How well do first-principles methods describe C5H8O5Zn (P21/c)?

### Volume
| source | value | notes |
|---|---|---|
| r2SCAN+rVV10 | 8.74 Å³/atom | calculated |
| expt. | 9.11 Å³/atom | 294 K, diffraction |